Computed values

[DD-r²SCANH] SrBi₂O₆ (P3̄1m, #162), +1% [112̄0] uniaxial strain: calculated E_gap = 3.42 eV [experiment: unstrained SrBi2O6 (P-31m): optical gap 1.93 eV (diffuse reflectance)]
[N12] Zr3Pt (Cmcm): calculated E_gap = 0.00 eV
[B3PW91] Ga2Al2NP3 (P3m1), +3% uniaxial strain along [0001], other dimensions held: calculated E_gap = 1.12 eV
[HSE06] SrCuGa (P6₃/mmc, #194): calculated E_gap = 0.00 eV
[HSE06] W₃CrO₁₂ (Cm, #8), under an applied pressure of 5 GPa: calculated E_gap = 2.21 eV
[HSE06] Rb₂AgAuCl₅F (Fmm2, #42): calculated E_gap = 1.87 eV
[HSE06] aluminum orthoarsenate (AlAsO₄) (C222₁, #20), -2% isotropic strain within the (001) plane: calculated E_gap = 6.23 eV
[r²SCAN0] Ge₂SeTe (Cm, #8), +1.5% isotropic strain within the (001) plane: calculated E_gap = 1.42 eV
[PBEsol+DMFT] SnVMoS₆ (P3m1, #156): calculated E_gap = 0.00 eV
[DD-PBE0] BaTiAs₂O₈ (C2/m, #12): calculated E_gap = 5.32 eV
[HSE12s] hexagonal close-packed aluminium, +1.6% strain along the [0001] axis, no transverse cell relaxation: calculated E_gap = 0.00 eV [experiment: unstrained Al (phase not stated): band gap 0 eV (a metal, no gap)]
[PBEsol] MnV₅Cr₂ (I4/mmm, #139): calculated E_gap = 0.00 eV
[HISS] C₁₃H₉NSe (P2₁2₁2₁, #19), under an applied pressure of 2 GPa: calculated E_gap = 3.29 eV
[HSE06+D3] BiZnPTe (R3̄m, #166), +0.5% isotropic strain within the (0001) plane: calculated E_gap = 0.97 eV
[LDA] C₇H₁₀O₅ (P1, #1): calculated E_gap = 4.61 eV
[PBEsol] L12 TiPt3 (Pm-3m): calculated E_gap = 0.00 eV
[PBEsol] Y₄P₃Bi (Pm3̄m, #221), under an applied pressure of 2 GPa: calculated E_gap = 0.00 eV
[r²SCAN-L] La₂HfRh₄Ge₃ (P4̄m2, #115), -2% isotropic strain within the (100) plane: calculated E_gap = 0.00 eV
[HSE06] V₂RhNi₈ (C2/m, #12): calculated E_gap = 0.00 eV
[CAM-B3LYP] CsK₂Cl₃ (P3̄m1, #164): calculated E_gap = 9.20 eV
[BEEF-vdW] WMo₃S₄Te₄ (P6̄m2, #187): calculated E_gap = 0.00 eV
[HSE06+D3(BJ)] 1T-Nb₂CS₂ (P3̄m1, #164), under an applied pressure of 1.5 GPa: calculated E_gap = 0.00 eV [experiment: Nb2CS2 (MXene) at ambient pressure: band gap 0 eV (a metal, no gap)]
[GW (G0W0@HSE06)] tetragonal CaTiO3 (I4/mcm), -1.5% uniaxial strain along [110]: calculated E_gap = 4.43 eV [experiment: unstrained CaTiO3 (orthorhombic, Pnma): band gap 3.6 eV]
[HSE06+D3(BJ)] 1T-titanium(IV) selenide, -0.75% [112̄0] uniaxial strain: calculated E_gap = 0.00 eV [experiment: unstrained TiSe2 (1T, normal state (1x1x1), P-3m1): band gap 0.08 eV (300 K, ARPES)]
[SCAN+rVV10] LuIn₂ (P6/mmm, #191): calculated E_gap = 0.00 eV
[HSE06+D3] Ba₂SOCl₂ (C2, #5): calculated E_gap = 3.55 eV
[SOGGA] NbWCu₂Al₄ (C222, #21), P4̄m2 ordering: calculated E_gap = 0.00 eV
[HISS] C₁₂H₄F₄I₂O₂ (P1̄, #2): calculated E_gap = 2.42 eV
[GW (G0W0@HSE06)] GaInPAs (Pmm2, #25), under an applied pressure of 2 GPa: calculated E_gap = 1.53 eV
[r²SCAN+D3(BJ)] InSeBr (P3m1): calculated E_gap = 2.13 eV
[PBEsol] Ge₄Se₃Te, atomically thin sheet: calculated E_gap = 0.80 eV
[OFR2] ScTiPd6 (P4/mmm), +1% biaxial strain in the (001) plane: calculated E_gap = 0.00 eV